DFT results

HSE12 predicts that a (100)-oriented AlB2P2As surface [I-4m2, tetragonal] (3.4 Å film) has a calculated band gap of 2.2 eV. DFT-LDA predicts that TiSi2 [P21/m] has a calculated band gap of 0.0 eV. Experimentally, TiSi2 (Fddd) has a band gap of 0 eV (a metal, no gap). r2SCAN meta-GGA predicts that a (010)-oriented SmSeO3Cl surface [Pnma, orthorhombic] (3.6 Å film) has a calculated band gap of 1.2 eV. HSE06 hybrid DFT gives a (100)-oriented Au4Cu4In surface [I4/m, tetragonal] (8.0 Å film) a calculated band gap of 0.0 eV. r2SCAN+D3(BJ) predicts that a (100)-oriented CdBiS2Cl surface [C2/m, monoclinic] (12.7 Å film) has a calculated band gap of 1.1 eV. HSE12 gives a (101)-oriented FeBi2 surface [I4/mcm, tetragonal] (6.5 Å film) a calculated band gap of 0.0 eV. HSE06 hybrid DFT predicts that Y2Nb2C3 [C2/m, monoclinic] has a calculated band gap of 0.0 eV. DFT-LDA predicts that a (100)-oriented ZrMoO4 surface [Cmmm, orthorhombic] (13.4 Å film) has a calculated band gap of 0.0 eV. DFT (PBEsol) predicts that a (001)-oriented SrMgSn surface [Pnma, orthorhombic] (8.7 Å film) has a calculated band gap of 0.2 eV. HISS predicts that GaAlSeS [P-3m1, trigonal] (remark: doubtful: the cells may differ in a second way, such as a distortion that only some of them made, so their differences needn't come from the stated change) has a calculated band gap of 2.3 eV. DFT-LDA gives In2AlP3 [Cmc21] a calculated band gap of 1.0 eV. HSE06 hybrid DFT gives a (010)-oriented Mo2P3As surface [Cm, monoclinic] (4.7 Å film) a calculated band gap of 0.0 eV. HSE06 hybrid DFT predicts that a (010)-oriented PbBiO2F surface [P21/m, monoclinic] (7.7 Å film) has a calculated band gap of 4.0 eV. DFT (PBEsol) predicts that a (010)-oriented FeTa2O6 surface [C2/m, monoclinic] (7.5 Å film) (remark: doubtful: the gap is so narrow that the bands may be crossed or inverted) has a calculated band gap of 0.0 eV. evGW@r2SCAN predicts that chalcopyrite AgAlS2 [I-42d] has a calculated band gap of 3.5 eV. Experimentally, it has a band gap of 3.13 eV (single crystal, room-temperature gap). r2SCAN+rVV10 predicts that a (11-20)-oriented Ti4SnC2Se surface [P-6m2, hexagonal] (4.8 Å film) has a calculated band gap of 0.0 eV.